Computed values

- tetragonal Zr4GaSi in I422, No. 97, at 1.5 gigapascals: r²SCAN+SOC mean density of states in a window of roughly ±0.2 eV centred on EF 0.693 states/eV per atom
- BaOCl in C2/m: PBEsol electron effective mass m* 0.75 m₀
- monoclinic PbSn4HgSe6 in P2/m, No. 10, (010) biaxial strain, ε = +1%: PBEsol mean atomic volume 26 Å^3/atom
- orthorhombic K2TlPO4 in Imm2, No. 44, (001) biaxial strain, ε = -0.75%: PBEsol mean atomic volume 17 Å^3/atom
- AgCuS in Pnma: mBEEF (remark: doubtful: it includes the strain energy of another functional's geometry) E_form -0.1 eV/atom
- tetragonal MgMnSe2 in P-4m2, No. 115, under biaxial strain of +2% in the (001) plane, other dimensions fixed: PBEsol+SOC maximum local spin moment 4.301 μB, magnitude of the largest atomic orbital magnetic moment 0.012 μB
- Cs3LiPd2H4 in Amm2: vdW-DF3-opt1 computed smallest direct gap 0.623 eV
- orthorhombic Zr3AlP in Cmcm, No. 63: r²SCAN softest optical mode frequency at q = 0 (negative if unstable) 86.78 1/cm
- HfZr3Se12 in Cm, +1.5% uniaxial strain along [010]: HSE06+D3 largest Se–ligand distance in the first coordination shell 2.874 angstrom, strain averaged over the two transverse directions -0.328 %
- tetragonal EuCo4Sb3 in P4/mmm, No. 123: PBEsol mean atomic volume 18 Å^3/atom
- orthorhombic WV2CrN4 in Cmmm, No. 65: PBEsol mean density of states in a window of roughly ±0.2 eV centred on EF 0.736 states/eV per atom, spin polarization P close to the Fermi level -5.31 %, maximum local spin moment 2.061 μB
- tetragonal LuAgP2 in P4/nmm, No. 129: r²SCAN mean atomic volume 18 Å^3/atom
- orthorhombic FeMn2Si2 in Immm, No. 71: PBEsol longitudinal wave speed cL in a polycrystal 6.666 km/s, transverse sound velocity vt of the polycrystalline aggregate 3.618 km/s, θD from elastic constants 526.8 K
- Cs2ScI5 in P4/mmm: r²SCAN mean atomic volume 51 Å^3/atom
- rhombohedral CsCrTe2 in R3m, No. 160, at 0.5 gigapascals: PBEsol magnetic moment per atom 0.8 μB/atom
- cubic TiAl3, (001) biaxial strain, ε = -0.75%: r²SCAN D_calc 3.498 g/cc, ⟨dNN⟩ 2.775 angstrom, shortest bond length from Al to its first coordination sphere 2.775 angstrom, largest Al–ligand distance in the first coordination shell 2.792 angstrom, out-of-plane strain normal to (001) 0.459 %; vs experiment: unstrained TiAl3 (I4/mmm): density 3.4 g/cm³
- cubic TiFeNiAl in F-43m, No. 216: PBEsol (remark: doubtful) magnetic moment per atom 0.0 μB/atom
- tetragonal Sc2Pd2Sn in P4/mbm, No. 127: PBEsol computed bandgap energy 0.0 eV
- monoclinic Mo5Pt3Ni2 in Cm, No. 8, at 10 gigapascals: LDA mean density of states in a window of roughly ±0.2 eV centred on EF 0.830 states/eV per atom
- cubic CaO2 in Fm-3m, No. 225: r²SCAN D_calc 2.918 g/cc, ⟨dNN⟩ 2.370 angstrom, a 5.474 angstrom, shortest Ca nearest-neighbor distance 2.370 angstrom; vs experiment: CaO2 (I4/mmm): density 3.23 g/cm³
- trirutile Ta2VO6, under biaxial strain of +2% in the (100) plane, other dimensions fixed: MACE-MPA-0 (machine-learned potential) (remark: not the ground state) strain energy 11.96 meV per atom, ⟨σ∥⟩ (tension positive) 7.676 GPa
- triclinic C8H5ClN2O6 in P-1, No. 2: r²SCAN+D3(BJ) E_form -0.3 eV/atom
- trigonal Ru7Rh2Ni in P3m1, No. 156, (0001) biaxial strain, ε = -4.5%: HSE06 mean density of states in a window of roughly ±0.2 eV centred on EF 0.674 states/eV per atom, strain energy 131.8 meV per atom, ⟨σ∥⟩ (tension positive) -40.13 GPa
- monoclinic Ga3Te4 in C2/m, No. 12: r²SCAN mean atomic volume 30 Å^3/atom
- tetragonal Ni4Au3 in I4/mmm, No. 139, spin polarisation off: r²SCAN+rVV10 mean density of states in a window of roughly ±0.4 eV centred on EF 1.334 states/eV per atom, total energy minus that of the run with ferromagnetic starting moments 78.41 meV per Ni atom
- Ir7Zn in Fm-3m: HSE06 E_form -0.1 eV/atom
- NbNO2F6 in C2/m: r²SCAN+D3(BJ) E_form -2.2 eV/atom
- tetragonal CsPbI3 in P4/mbm, No. 127: PBEsol B0 17 GPa; vs experiment: CsPbI3 (Pnma): bulk modulus 14 GPa (powder, synchrotron XRD in a diamond anvil cell)
- tetragonal Cu2CdGeSe4: rSCAN (remark: doubtful: it includes the strain energy of another functional's geometry) E_form -0.4 eV/atom
- orthorhombic Ag2Cu4Ir in Imm2, No. 44: PET-OMAD-S (machine-learned potential) E_form 0.2 eV/atom
- tetragonal Cr3Al4 in I4/mmm, No. 139, (001) biaxial strain, ε = -1.6%: SCAN+rVV10 mean density of states in a window of roughly ±0.2 eV centred on EF 0.326 states/eV per atom, spin polarization P close to the Fermi level -19.10 %, maximum local spin moment 2.211 μB
- hexagonal Mn6BGe2 in P-62m, No. 189, uniaxial strain ε = +1.5% along [11-20]: PBEsol+DMFT maximum dynamically screened moment of a d shell in the paramagnetic state 2.920 μB, highest instantaneous on-site magnetic moment of the d electrons 3.232 μB